{"compound": "cubic TiH2", "method": "DFT (PBEsol)", "V/N [Å³/atom]": 7, "measured": "volume 7.25 Å³/atom (diffraction)"}
{"compound": "AlB2N2P", "space_group": "P3m1", "system": "-0.75% isotropic strain within the (0001) plane", "method": "DFT (r2SCAN)", "V/N [Å³/atom]": 9}
{"compound": "ScGaAl2N4", "space_group": "P-42m", "system": "+3.6% isotropic strain within the (001) plane", "method": "DFT (PBE)", "V/N [Å³/atom]": 12}
{"compound": "LiNbO3", "space_group": "P63", "method": "DFT (PBE)", "V/N [Å³/atom]": 10, "measured": "LiNbO3 (R3c): volume 10.62 Å³/atom (diffraction)"}
{"compound": "pyrite-type AuSb2", "system": "under 4 GPa", "method": "DFT (LDA)", "V/N [Å³/atom]": 24, "measured": "AuSb2 (Pa-3) at ambient pressure: volume 24.60 Å³/atom (diffraction)"}
{"compound": "Ba2Cl3F", "space_group": "Pn-3m", "method": "DFT (LDA)", "V/N [Å³/atom]": 28}
{"compound": "alpha-LiFeO2-type LiInO2", "system": "+2% isotropic strain within the (001) plane", "method": "PET-OMAD-S (machine-learned potential)", "V/N [Å³/atom]": 11}
{"compound": "B2 TiRu", "system": "under 3 GPa", "method": "DFT (PBEsol)", "V/N [Å³/atom]": 14, "measured": "TiRu (Pm-3m) at ambient pressure: volume 14.47 Å³/atom (diffraction)"}
{"compound": "CdSeO3", "space_group": "R-3c", "method": "DFT (PBEsol)", "V/N [Å³/atom]": 14, "measured": "CdSeO3 (Pnma): volume 13.43 Å³/atom (298 K, diffraction)"}
{"compound": "MgZnO2", "space_group": "P4/mmm", "method": "DFT (PBE)", "V/N [Å³/atom]": 10}
{"compound": "CaGaSiH", "space_group": "P3m1", "system": "+3% isotropic strain within the (0001) plane", "method": "DFT (r2SCAN)", "V/N [Å³/atom]": 18, "measured": "unstrained CaGaSiH (P3m1): volume 17.26 Å³/atom (diffraction)"}
{"compound": "fcc Ir", "space_group": "Fm-3m", "system": "-1.5% biaxial strain in the (001) plane", "method": "GFN1-xTB (tight binding)", "V/N [Å³/atom]": 15, "measured": "unstrained Ir (Fm-3m): volume 14.15 Å³/atom (diffraction)"}
{"compound": "β-W-type Nb3In", "method": "r²SCAN+SOC", "V/N [Å³/atom]": 19, "measured": "volume 18.64 Å³/atom (diffraction)"}
{"compound": "AlBPSb", "space_group": "P3m1", "method": "DFT (LDA)", "V/N [Å³/atom]": 19}
{"compound": "antifluorite Rb2Te", "space_group": "Fm-3m", "method": "PBEsol+D3(BJ)", "V/N [Å³/atom]": 47}
{"compound": "InAlP2", "space_group": "P-4m2", "method": "PET-OMAD-S (machine-learned potential)", "V/N [Å³/atom]": 23}
{"compound": "Al3PAs2", "space_group": "P3m1", "system": "+2% biaxial strain in the (10-10) plane", "method": "GFN1-xTB (tight binding)", "V/N [Å³/atom]": 22}
{"compound": "cristobalite-type BAsO4", "space_group": "I-4", "method": "PET-OMAD-S (machine-learned potential)", "V/N [Å³/atom]": 12, "measured": "volume 11.26 Å³/atom (diffraction)"}
{"compound": "BaCdO2", "space_group": "P4/mmm", "method": "DFT (LDA)", "V/N [Å³/atom]": 17, "measured": "BaCdO2 (Pnma): volume 16.86 Å³/atom (diffraction)"}
{"compound": "RuCuAl2", "space_group": "P4/mmm", "method": "MACE-MPA-0 (machine-learned potential)", "V/N [Å³/atom]": 13}
{"compound": "wurtzite CdSe", "system": "-2% isotropic strain within the (0001) plane", "method": "PBE+D3(BJ)", "V/N [Å³/atom]": 28, "measured": "unstrained CdSe (P63mc): volume 28.05 Å³/atom (diffraction)"}
{"compound": "GaCuS2", "space_group": "P3m1", "method": "LAK", "V/N [Å³/atom]": 18, "measured": "GaCuS2 (I-42d): volume 18.75 Å³/atom (diffraction)"}
{"compound": "Mg2ZnTe3", "space_group": "I-4m2", "method": "LAK", "V/N [Å³/atom]": 33}
{"compound": "LaNiBN", "space_group": "P4/nmm", "method": "DFT (PBE)", "V/N [Å³/atom]": 13, "measured": "volume 13.29 Å³/atom (diffraction)"}